First-principles data

With r²SCAN, we obtain for Hf2CS MAX phase (P63/mmc) a calculated band gap of 0.00 eV.

With G0W0 with spin-orbit coupling, we obtain for ScInSe2 (No. 166) a calculated band gap of 0.88 eV.

With HSE, we obtain for Y3GaO6 (No. 36) a calculated band gap of 5.45 eV. In the lab, it shows a band gap of 5.49 eV (powder, UV-visible absorption).

With HSE, we obtain for Ca2V2O7 (P-1) a calculated band gap of 4.55 eV. As measured, it has a band gap of 2.67 eV (powder, UV-visible absorption edge).